PBE gives InGa₂P₃ (space group C222₁) (remark: doubtful: it includes the strain energy of another functional's geometry) an E_form of -0.34 eV atom⁻¹.

PET-MAD-S 1.6 (machine-learned potential) gives Sn2GePb (space group R3m) an elastic modulus C44 of 15.22 GPa, a Poisson's ratio from the Hill-averaged bulk and shear moduli of 0.311, a polycrystalline longitudinal sound velocity of 3.233 km/s, an isotropic aggregate VS of 1.693 km/s and an elastic-constant Debye temperature TD of 174.1 K.

LDA gives Cr2PAs (space group Pmn21) (remark: doubtful: it includes the strain energy of another functional's geometry) an E_form of -0.39 eV atom⁻¹.

PBE+D3(BJ) gives MoSSe (space group P-6m2) (-2.4% biaxial strain in the (0001) plane, other dimensions held) a theoretical direct band gap of 1.206 eV.

PBE+D4 predicts that ordered In₀.₂₅Ga₀.₇₅Te (space group P3m1) has a volume of 30.8 Å³/atom.

PBE gives delta′-Ti₂N (+1.5% biaxial strain in the (001) plane) an out-of-plane strain normal to (001) of -0.923 %.

LDA predicts that W₃SnS₇Se (space group P3m1) (remark: doubtful: it includes the strain energy of another functional's geometry) has an E_form of -0.70 eV atom⁻¹.

In experiments on HGaO2 (α, orthorhombic, Pnma), the optical gap is 5.27 eV (direct allowed, sol-gel film on quartz annealed at 300 C, UV-VIS absorption). GW (G0W0 from PBE) predicts that HGaO₂ (space group Pnnm) has a theoretical band gap of 5.46 eV.

When CaCu2Si2 (I4/mmm) at ambient pressure is measured, the volume is 16.32 Å³/atom (diffraction). PET-OMat-S (machine-learned potential) predicts that CaCu₂Si₂ (space group I4/mmm) (at 4 GPa) has a volume of 15.6 Å³/atom.

When MoSe1.5Te0.5 (alloy, P63/mmc) is measured, the optical gap is 1.42 eV (1 layer, photoluminescence peak). HSE06@PBE predicts that ordered MoSe₁.₅Te₀.₅ (space group P3m1) (+0.75% biaxial strain in the (0001) plane) has a theoretical band gap of 0.99 eV.

PW91 predicts that a two-dimensional crystal of Sn₃S₂Se₄ (remark: doubtful) has a VBM depth below vacuum of 6.26 eV.

GFN1-xTB (tight binding) predicts that wurtzite Si₀.₅Ge₀.₅ has an elastic modulus C44 of 29.61 GPa, a Poisson's ratio from the Hill-averaged bulk and shear moduli of 0.285, an empirical-model Hv of 5.741 GPa, a polycrystalline longitudinal sound velocity of 5.915 km/s, an isotropic aggregate VS of 3.245 km/s and an elastic-constant Debye temperature TD of 377.9 K.

PBE predicts that Ta3WC4 (space group C2/m) (+3% biaxial strain in the (001) plane, other dimensions held) has an average DOS within approximately ±0.2 eV of the Fermi level of 0.385 states/eV per atom, an energy difference ΔE with respect to the unstrained lattice of 45.37 meV atom⁻¹ and an average in-plane normal stress (+ tensile, − compressive) of 21.12 GPa.

SevenNet-0 (machine-learned potential) predicts that ordered InAs₀.₂₅Sb₀.₇₅ (space group R3m) has a volume of 34.8 Å³/atom.

LDA gives ordered In₀.₇₅Ga₀.₁₂₅Al₀.₁₂₅N (space group P3m1) (+1.5% biaxial strain in the (0001) plane) an average electron effective mass of 0.06 m0.

LDA (VWN) gives ordered ThSbSe₀.₅S₀.₅ (space group P2₁/m) (at 3 GPa) an average DOS within approximately ±0.4 eV of the Fermi level of 0.588 states/eV per atom.

SevenNet-0+D3(BJ) (machine-learned potential) predicts that La4P2O3 (space group P-6m2) has an E_form of -2.48 eV atom⁻¹.

Experimentally, unstrained La2O3 (P-3m1) has an electronic permittivity of 4 (refractive index squared) and a refractive index of 2.03 (at 589 nm, only one index listed). PBEsol predicts that cubic La₂O₃ (space group Ia3̄) (+2.4% biaxial strain in the (111) plane, other dimensions held) has a lowest Γ-point phonon frequency excluding acoustic modes (imaginary reported as negative) of 78.84 1/cm, a mean clamped-ion dielectric constant of 4.286, a polarization-averaged long-wavelength refractive index of 2.070 and a birefringence Δn (ne − no) of 0.010.

PET-OMat-S (machine-learned potential) predicts that PdMg3 (space group Pm-3m) has a G_VRH of 21.19 GPa, an aggregate Young's modulus Y (VRH) of 56.95 GPa, an elastic modulus C11 of 66.25 GPa, an elastic modulus C12 of 58.04 GPa, an elastic modulus C44 of 52.59 GPa and a Poisson's ratio from the Hill-averaged bulk and shear moduli of 0.344.

PBE gives ordered Ba₀.₅Sr₀.₅ZrO₃ (space group Pmm2) (remark: doubtful) a directionally averaged hole effective mass (harmonic mean) of 1.262 m0.

PET-OMat-S (machine-learned potential) gives ZrNi₆Ge₃Si₃ (space group P6̄m2) a lowest Γ-point phonon frequency excluding acoustic modes (imaginary reported as negative) of -87.88 1/cm.

PBE gives alpha-Si₃N₄ (-2.25% biaxial strain in the (0001) plane) (remark: doubtful) an energy difference ΔE with respect to the unstrained lattice of 16.36 meV atom⁻¹.

PBE+D3(BJ) gives GaScO₃ (space group P3m1) a total (electronic + ionic) dielectric constant of 12.9.

r2SCAN gives CsLiCdF₄ (space group P4/mmm) (on the lattice of CsLiCoF4) an average nearest-neighbour interatomic distance of 2.214 Å and a Cd-site bond length averaged over the 6 nearest neighbours of 2.060 Å.